crystal & symmetry & case & functional & remark & average volume per atom [Å³/atom] & experimental value \\
\hline
SnFBr & P4/nmm & - & DFT-PBEsol & - & 21 & - \\
TiZrPSe$_{2}$ & P2/m & - & r²SCAN+D3(BJ) & - & 21 & - \\
SnSi2 & P3m1 & +3.6% biaxial strain in the (0001) plane & DFT-PBEsol & - & 26 & - \\
SrLiP & P6$_{3}$/mmc & - & DFT-HSE06 & - & 22 & - \\
Al$_{3}$NbTi$_{2}$ & P$\bar{3}$m1 & - & DFT (LDA) & - & 16 & - \\
InCu$_{2}$ & C2/c & - & DFT-r2SCAN & - & 15 & - \\
FeB$_{2}$O$_{4}$ & C2/c & - & DFT-PBEsol & not the ground state & 8 & - \\
MgCd2ZnSe4 & Pm & at 0.5 GPa & DFT-r2SCAN & - & 26 & - \\
VTi$_{3}$C$_{2}$As$_{2}$ & P3m1 & - & DFT-r2SCAN & - & 13 & - \\
GaZn$_{2}$Pt$_{2}$ & P$\bar{3}$m1 & - & DFT-PBEsol & - & 16 & - \\
Se & C2/m & at 1 GPa & HSE06+D3(BJ) & doubtful: it relaxed to a cell whose proportions differ from the given one's by over 8% & 24 & Se (P21/c) at ambient pressure: volume 30.13 Å³/atom (diffraction) \\
AgAuZrMg & F$\bar{4}$3m & - & DFT-r2SCAN & - & 19 & - \\